wurtzite MgTe [P63mc], +1.5% biaxial strain in the (0001) plane by PBEsol+D3(BJ) -> volume 32.6 Å³/atom [experiment: unstrained MgTe (P63mc): volume = 33.00 Å³/atom (diffraction)]
AuMo4C2As [P-6m2, no. 187] by HSE -> volume 13.4 Å³/atom
Ta2ZrC [Cmmm, no. 65], biaxially strained by +1% in the (001) plane by HISS -> volume 16.4 Å³/atom
AlGaB2N4 [R3m, no. 160], biaxially strained by -0.5% in the (0001) plane by LAK -> volume 8.5 Å³/atom